Calculated properties

CoCu (I41/amd) was studied in PBEsol, where its magnetic moment equals 0.82 μB/atom. Within r2SCAN, Y2Ni2Ga2O9 (Pbam) is found to have a magnetic moment of 0.13 μB/atom. HfV3Se8 (P1) (using the HfZr3Se8 cell parameters) was studied in PBE, where its magnetic moment equals 0.26 μB/atom. Within r2SCAN, CoNiO2 (R-3m) is found to have a magnetic moment of 0.25 μB/atom. Fe3Pd (R-3m) was studied in LDA, where its magnetic moment equals 2.05 μB/atom. Within r2SCAN, K2NiF4-type potassium tetrafluoromanganate(II) (+0.75% uniaxial deformation along [110]) is found to have a magnetic moment of 0.00 μB/atom. Within PBE, Fe2CoPt (Pmmm) is found to have a magnetic moment of 1.81 μB/atom. FeCoPt (C2/m) (+2% (100) biaxial strain) was studied in rSCAN, where its magnetic moment equals 1.73 μB/atom. Mn3NiCu2Al6 (P2/m) (at 1.5 GPa) was studied in PBE, where its magnetic moment equals 0.51 μB/atom. BaSrCoNiO5 (Pmmm) (at p = 2 GPa) was studied in PBE+U (remark: doubtful: the run may have ended in a false, metastable or unconverged electronic or spin state), where its magnetic moment equals 0.55 μB/atom. CeAuSn (P6_3mc) (+2% uniaxial deformation along [0001]) was studied in RPBE, where its magnetic moment equals 0.33 μB/atom. MnPbF6 (P4/mmm) was studied in PBE+D3(BJ), where its magnetic moment equals 0.49 μB/atom. Within mBJ, NaCrSe2 (R-3m) (+3% biaxial strain in the (0001) plane) is found to have a magnetic moment of 0.75 μB/atom. In experiments on unstrained NaCrSe2 (R-3m), the saturation moment per atom is 0.75 μB (single crystal, in a saturating field, 2 K, SQUID magnetometry). Within rev-vdW-DF2, Bi2CoAlO6 (Pmm2) (-0.8% (001) biaxial strain) (remark: not the ground state) is found to have a magnetic moment of 0.40 μB/atom. Within LDA (VWN), TiVI6 (P-31m) (+1% uniaxial deformation along [0001]) is found to have a magnetic moment of 0.32 μB/atom. Ti6VSiC4 (P-6m2) was studied in PBEsol, where its magnetic moment equals 0.05 μB/atom. Within PBEsol, FeSi-type manganese monosilicide (-0.5% (001) biaxial strain) is found to have a magnetic moment of 0.48 μB/atom. Experiment gives unstrained MnSi (cubic B20, P213) a saturation moment per atom of 0.2 μB (single crystal, SQUID magnetometry). Fe2Se3O9 (P6_3/m) (+1.5% uniaxial deformation along [0001]) was studied in r2SCAN (remark: not the ground state), where its magnetic moment equals 0.71 μB/atom. Within r2SCAN, KCrAsO4 (Pna21) is found to have a magnetic moment of 0.00 μB/atom. NaAgCuF4 (Pc) (+4.5% [010]/[001] shear strain) was studied in LDA (remark: doubtful), where its magnetic moment equals 0.14 μB/atom. Mn3Ga (Pm-3n) was studied in r2SCAN (remark: not the ground state; doubtful), where its magnetic moment equals 1.03 μB/atom. As measured, Mn3Ga (D022, I4/mmm) has a saturation moment per atom of 0.26 μB. Within r2SCAN, BiFeO3 (bismuth ferrite) (R3c) ((0001)-layered antiferromagnetic order) is found to have a magnetic moment of 0.00 μB/atom. When BiFeO3 (perovskite) is measured, the saturation moment per atom is 0.01 μB (in a saturating field, 5 K, weak ferromagnetism of canted antiferromagnet, epitaxial film, SQUID magnetometry). Within PBE, Ca2CrReO6 (Fm-3m) (on the lattice of Sr2CrReO6) (remark: doubtful) is found to have a magnetic moment of 0.10 μB/atom. Within RPBE, Fe2CoPd (P4/mmm) (-0.8% uniaxial deformation along [100]) is found to have a magnetic moment of 1.98 μB/atom. Sr3MnGaO6 (C2/c) was studied in r2SCAN, where its magnetic moment equals 0.00 μB/atom. Within MS2, a freestanding sheet of TiBr3 (titanium tribromide) (in-plane ε_xx = ε_yy = -0.75%) is found to have a magnetic moment of 0.25 μB/atom. RbCdCoF5 (Imma) was studied in PBE+U, where its magnetic moment equals 0.00 μB/atom. Within PBE+U, EuBi2S4 (Pnma) is found to have a magnetic moment of 1.00 μB/atom. Within PBE, FeAl (Pm-3m) is found to have a magnetic moment of 0.35 μB/atom. Within PBEsol, orthorhombic lanthanum manganite (-1.6% (001) biaxial strain) is found to have a magnetic moment of 0.74 μB/atom. MnP-type iron monophosphide (Pnma) (+2% (001) biaxial strain) was studied in PBEsol (remark: not the ground state), where its magnetic moment equals 0.20 μB/atom. CoNi2Cu (Cmmm) was studied in LDA, where its magnetic moment equals 0.65 μB/atom.